First-principles data

Crystal & Symmetry & System & Method & Remark & Result & expt. \\
\hline
CoNi2GeAl2 & #99 & uniaxial strain ∥ [110]: -1.2% & PET-OMat-S (machine-learned potential) & - & V/N 12.1 A^3/atom & - \\
yttrium scandium nitride (YSc2N3) & #164 & - & DFT-PBEsol & - & V/N 12.2 A^3/atom & - \\
InGaAsSb & #160 & uniaxial strain ∥ [11-20]: +1.5% & r2SCAN+rVV10 & - & E_strain 1.573 meV per atom; axial stress under uniaxial loading (tensile positive) 1.200 GPa & - \\
NiP2SnSe6 & #5 & - & rev-vdW-DF2 & - & lattice constant a 6.485 Å; lattice parameter b 11.27 Å; cell parameter along the c axis 6.926 Å; D_calc 4.898 g cm⁻³; mean NN distance 2.349 Å; β (conventional cell) 107.1 ° & - \\
CuZr2 & I4/mmm & - & DFT (LDA) & - & wavenumber of the lowest-lying optical phonon at the Brillouin zone centre (negative if imaginary) 136.6 1/cm & - \\
rock-salt indium mononitride & #225 & - & revTPSS & - & V/N 12.8 A^3/atom & InN (P63mc): volume = 15.39 Å³/atom (diffraction) \\
hafnium molybdenum nitride (HfMoN2) & #164 & P-3m1 site ordering, fraction of unlike pairs = 25% & WC & - & electronic density of states near the Fermi level (within about 0.4 eV) 0.393 states/eV per atom & - \\
indium trichloride & - & free-standing 2D crystal & DFT-PBE & - & EA 4.41 eV & - \\
marcasite-type ruthenium diarsenide & #58 & (001) plane strained biaxially by +2.4% & PW91 & without LO-TO splitting & ω_max(Γ) 270 1/cm & - \\
lead scandium tantalum oxide & #123 & - & GLLB-SC & doubtful & directionally averaged hole effective mass (harmonic mean) 0.645 m0 & - \\
BP & P-6m2 & +2% biaxial strain in the (0001) plane & DFT (LDA) & doubtful & directionally averaged hole effective mass (harmonic mean) 0.305 m0 & - \\
Hf2TiSiO8 & #119 & under +1.2% shear between [110] and [001] & DFT-PBEsol & - & wavenumber of the lowest-lying optical phonon at the Brillouin zone centre (negative if imaginary) 112.1 1/cm; ⟨ε_∞⟩ 4.508; n_∞ (orientational average) 2.123 & - \\